1. MgLaSn (space group P63/mmc): DFT-HSE06 mean density of states in a window of roughly ±0.2 eV centred on E_F 0.508 states/eV per atom
2. ordered Mg0.5Zn0.5In2O4 (space group F-43m), -1.5% uniaxial strain along [111]: DFT-PBEsol strain energy 1.634 meV/atom, σ (uniaxial, tension positive) -2.710 GPa
3. α-tantalum hemicarbide (space group P-3m1), -0.8% biaxial strain in the (11-20) plane: SCAN+rVV10 average volume per atom 13.4 Å³ per atom [measured: unstrained Ta2C (P-3m1): volume = 13.77 Å³/atom (293 K, diffraction)]
4. InB4N5 (space group Imm2), at 1.5 GPa: DFT-r2SCAN lowest zone-centre optic mode frequency (negative when imaginary) 161.4 cm⁻¹, mean κ_lat (T = 300 K) 60.16 W m⁻¹ K⁻¹, average lattice thermal conductivity of the isotopically pure crystal at room temperature 63.55 W m⁻¹ K⁻¹
5. YMn2GeSi (space group I4mm): PET-OMat-S (machine-learned potential) (remark: without LO-TO splitting) highest Γ-point phonon frequency 377 cm⁻¹
6. LiAg3I4 (space group I-42m): GFN1-xTB (tight binding) (remark: without LO-TO splitting) highest Γ-point phonon frequency 352 cm⁻¹
7. ordered Hg0.5Zn0.5S0.25Se0.75 (space group R3m): optPBE-vdW heat of formation -0.40 eV per atom
8. ZnIn2SnN4 (space group I-4), +6.75% shear strain between [100] and [001]: DFT-PBEsol (remark: doubtful: differences from other cells or methods may come from unequal k-meshes, smearings or other settings) lowest zone-centre optic mode frequency (negative when imaginary) 123.1 cm⁻¹